Computed values

formula, space group, case, method, V/N [Å³/atom], measured
rock salt AgI, -, -, PET-OMAD-S (machine-learned potential), 27, AgI (P6mm): volume 34.45 Å³/atom (diffraction)
Rh3BaB2, "P6/mmm, #191", -, mBEEF, 14, -
ordered Mo0.5W0.5N, "P-6m2, #187", -, r²SCAN+SOC, 12, -
monoclinic Ga2O3, -, +2% (001) biaxial strain, GGA-PBEsol, 11, "unstrained Ga2O3 (C2/m): volume 10.44 Å³/atom (273 K, diffraction)"